{"formula": "SrRh2SiAs", "sg": "I4mm", "case": "(100) surface, 4.1 Å film", "xc": "MS-B86bl", "calculated band gap [eV]": 0.00}
{"formula": "ZnAs2", "sg": "P21/c", "case": "(001) surface, 3.9 Å film", "xc": "hybrid DFT (HSE06)", "calculated band gap [eV]": 1.13, "expt.": "bulk ZnAs2 (monoclinic, P21/c): band gap = 1.05 eV (exciton optical spectroscopy)"}
{"formula": "tetragonal Pd5Ni", "sg": "P4/mmm, #123", "case": "(110) surface, film 5.8 angstroms in thickness", "xc": "hybrid DFT (HSE06)", "calculated band gap [eV]": 0.00}
{"formula": "monoclinic HfTiMo2N4", "sg": "C2/m, #12", "case": "(010) surface, film 5.8 angstroms in thickness", "xc": "DFT (LDA)", "calculated band gap [eV]": 0.00}